- TiCo2Al (space group P4/mmm, #123), uniaxial strain ∥ [001]: -4.5%: RPBE average DOS within approximately ±0.2 eV of the Fermi level 0.417 states/eV per atom, average vF 3.313 10⁵ m/s, spin polarization P close to the Fermi level 51.47 %, max. atomic spin moment ms 0.568 Bohr magnetons; vs measured: unstrained TiCo2Al (Fm-3m): ordered moment = 0.35 μB (for Co)
- Ba2TiNbO6 (space group P4/mmm, #123): PW91 (remark: doubtful: the k-mesh, or the interpolation on it, may be too coarse) average DOS within approximately ±0.2 eV of the Fermi level 0.202 states/eV per atom
- MnFePdNi (space group P4mm, #99): DFT (PBEsol) average DOS within approximately ±0.2 eV of the Fermi level 0.729 states/eV per atom, average vF 3.461 10⁵ m/s, spin polarization P close to the Fermi level -49.96 %, max. atomic spin moment ms 3.452 Bohr magnetons
- LaFe2P2 (space group I4/mmm, #139): DFT (PBEsol) average DOS within approximately ±0.2 eV of the Fermi level 0.747 states/eV per atom
- Ti2HfCN2 (space group P3m1, #156), (0001) biaxial strain, ε∥ = +2%, ε⊥ = 0: DFT (PBE) average DOS within approximately ±0.2 eV of the Fermi level 0.381 states/eV per atom, E(ε) − E(0) 14.80 meV/atom, half-trace of the in-plane stress tensor (compression negative) 11.31 GPa
- SrAl2GeO6 (space group P4/mmm, #123), under 2 GPa: DFT (r2SCAN) average DOS within approximately ±0.2 eV of the Fermi level 0.651 states/eV per atom
- Ti3Co3Ge2Si (space group P-6, #174): optB88-vdW average DOS within approximately ±0.2 eV of the Fermi level 0.806 states/eV per atom
- WMoRu5Ir (space group Amm2, #38): DFT (r2SCAN) average DOS within approximately ±0.2 eV of the Fermi level 0.802 states/eV per atom
- Zn3Se2Te (space group P-3m1, #164): DFT (r2SCAN) average DOS within approximately ±0.2 eV of the Fermi level 0.196 states/eV per atom
- LuAu2In (space group Fm-3m, #225): revTPSS average DOS within approximately ±0.2 eV of the Fermi level 0.391 states/eV per atom, average vF 8.958 10⁵ m/s
- CdSnSb2 (space group R3m, #160), (0001) biaxial strain, ε∥ = -4.5%, ε⊥ = 0: DFT (PBEsol) average DOS within approximately ±0.2 eV of the Fermi level 0.202 states/eV per atom, average vF 5.590 10⁵ m/s, E(ε) − E(0) 51.28 meV/atom, half-trace of the in-plane stress tensor (compression negative) -5.726 GPa
- GaPI (space group P-3m1, #164): PBE+D3(BJ) (remark: doubtful) average DOS within approximately ±0.2 eV of the Fermi level 0.320 states/eV per atom
- PbSiP2 (space group P3m1, #156), biaxial ε∥ = -1%, (0001) plane: DFT (LDA) average DOS within approximately ±0.2 eV of the Fermi level 0.106 states/eV per atom
- ZrTaWN3 (space group P3m1, #156), under 5 GPa: LAK average DOS within approximately ±0.2 eV of the Fermi level 0.419 states/eV per atom
- ordered Zr0.25Ti0.75Si (space group Pm, #6): DFT (LDA) average DOS within approximately ±0.2 eV of the Fermi level 0.298 states/eV per atom
- rock-salt HfN (space group Fm-3m): revTPSS average DOS within approximately ±0.2 eV of the Fermi level 0.302 states/eV per atom, average vF 10.98 10⁵ m/s
- orthorhombic palladium monosilicide: DFT (PBEsol) average DOS within approximately ±0.2 eV of the Fermi level 0.239 states/eV per atom
- Zr2AlC (space group P6_3/mmc, #194), using the Ti2AlC cell parameters: DFT (PBE) average DOS within approximately ±0.2 eV of the Fermi level 0.658 states/eV per atom
- Cu2PdSn (space group P2_1/m, #11), biaxial ε∥ = -0.5%, (001) plane: DFT (r2SCAN) average DOS within approximately ±0.2 eV of the Fermi level 0.342 states/eV per atom, E(ε) − E(0) 0.388 meV/atom, half-trace of the in-plane stress tensor (compression negative) -0.829 GPa
- MoTiAgAl6 (space group P2), at 7.5 GPa: DFT (LDA) average DOS within approximately ±0.2 eV of the Fermi level 0.663 states/eV per atom
- AuGaO2 (space group P4mm, #99): PBE+D3(BJ) (remark: doubtful) average DOS within approximately ±0.2 eV of the Fermi level 0.330 states/eV per atom
- GaAlNSb (space group R3m, #160): r²SCAN+D3(BJ) average DOS within approximately ±0.2 eV of the Fermi level 0.374 states/eV per atom, average vF 5.691 10⁵ m/s
- WP (tungsten phosphide) (space group P-6m2, #187): DFT (PBEsol) average DOS within approximately ±0.2 eV of the Fermi level 0.379 states/eV per atom, average vF 6.872 10⁵ m/s, Hill-averaged shear modulus GH 152.3 GPa, aggregate Young's modulus Y (VRH) 382.2 GPa, elastic tensor component C11 394.3 GPa, elastic tensor component C12 145.3 GPa
- Na2ZnMnO4 (space group P-6m2, #187): DFT (PBE) average DOS within approximately ±0.2 eV of the Fermi level 0.530 states/eV per atom
- Pd2Si (palladium silicide) (space group P6_3/mmc, #194), under 6 GPa: DFT (LDA) average DOS within approximately ±0.2 eV of the Fermi level 0.455 states/eV per atom
- Ir2GeSi2 (space group I4/mmm, #139), (001) biaxial strain, ε∥ = +2.25%, ε⊥ = 0: DFT (PBEsol) average DOS within approximately ±0.2 eV of the Fermi level 0.433 states/eV per atom, E(ε) − E(0) 19.85 meV/atom, half-trace of the in-plane stress tensor (compression negative) 8.623 GPa
- MoGeSi (space group I4mm, #107), uniaxial strain ∥ [001]: +1.5%: DFT (r2SCAN) average DOS within approximately ±0.2 eV of the Fermi level 0.105 states/eV per atom
- vacancy-ordered double perovskite cesium hexachlorotungstate(IV): revPBE average DOS within approximately ±0.2 eV of the Fermi level 1.594 states/eV per atom
- BaZn (space group Pm-3m, #221): DFT (PBE) average DOS within approximately ±0.2 eV of the Fermi level 0.775 states/eV per atom, average vF 5.988 10⁵ m/s, Hill-averaged shear modulus GH 15.71 GPa, aggregate Young's modulus Y (VRH) 37.54 GPa, elastic tensor component C11 40.01 GPa, elastic tensor component C12 10.75 GPa
- Ga3AlN2P2 (space group Cm, #8), +1.5% shear, axes [010] and [100]: DFT (PBEsol) average DOS within approximately ±0.2 eV of the Fermi level 0.084 states/eV per atom, E(ε) − E(0) 0.500 meV/atom, τ_shear 0.692 GPa
- murashkoite (iron monophosphide), biaxial ε∥ = +1%, (010) plane: DFT (PBEsol) (remark: doubtful) average DOS within approximately ±0.2 eV of the Fermi level 0.223 states/eV per atom
- Ti3VSi4 (space group Pm, #6), under 20 GPa: DFT (PBE) average DOS within approximately ±0.2 eV of the Fermi level 0.487 states/eV per atom